Simulation summary

Formula  Symmetry  Method  Volume [Å³ per atom]  lab value
monoclinic Cu2GaAlO4  C2/m, #12  DFT (r2SCAN)  10.4  -
orthorhombic perovskite silver niobate  Pbcm, #57  DFT (r2SCAN)  12.2  volume = 12.15 Å³/atom (292 K, diffraction)
monoclinic Ni8AlGe3  Pm, #6  DFT (r2SCAN)  11.4  -
Ba2PbTaO6  R-3  DFT-LDA  14.9  -
hexagonal lithium borocarbide (LiBC)  P63/mmc, #194  hybrid DFT (HSE06)  7.5  -
BaRhSiH  P4/nmm  DFT (r2SCAN)  20.3  -
rhombohedral GaBi3  R-3m, #166  r2SCAN+rVV10  29.5  -
orthorhombic Mg2NbO2F3  Imm2, #44  DFT (r2SCAN)  10.9  -
rhombohedral Hf3ZrC2  R-3m, #166  DFT (r2SCAN)  16.6  -
Rb2BiNbO6  Fm-3m  hybrid DFT (HSE06)  13.8  -
Sc2Sb3Te  P4mm  DFT (r2SCAN)  25.2  -
Y(O2)F  P-421m  r2SCAN+rVV10  11.3  -
monoclinic CoTaRe2O5  Pm, #6  r2SCAN+U  11.2  -
tetragonal vanadyl molybdate (VMoO5)  P4/n, #85  r2SCAN+U+rVV10  12.7  volume = 13.30 Å³/atom (diffraction)
rhombohedral Pt2TeSe  R3m, #160  DFT (r2SCAN)  21.9  -
orthorhombic silver aluminate (AgAlO2)  Pna21, #33  DFT (r2SCAN)  12.7  volume = 12.73 Å³/atom (diffraction)
orthorhombic ZnAlON  Pna21, #33  DFT (r2SCAN)  11.1  -
orthorhombic In4S3  Pnnm, #58  hybrid DFT (HSE06)  26.4  -
tetragonal Ta2Fe4ZnSn  P4/mmm, #123  r2SCAN+rVV10  14.0  -
hexagonal Ra2PbTiO6  P63/mmc, #194  DFT (r2SCAN)  15.2  -
cubic Sc3HfAs4  Pm-3m, #221  DFT (r2SCAN)  20.2  -
cubic MgZrOsSn  F-43m, #216  DFT (r2SCAN)  17.9  -
hexagonal LiIr2SnGe2  P63/mmc, #194  DFT (PBEsol)  15.6  -
tetragonal Mg6Zr2Zn  I4/mmm, #139  r2SCAN+rVV10  21.2  -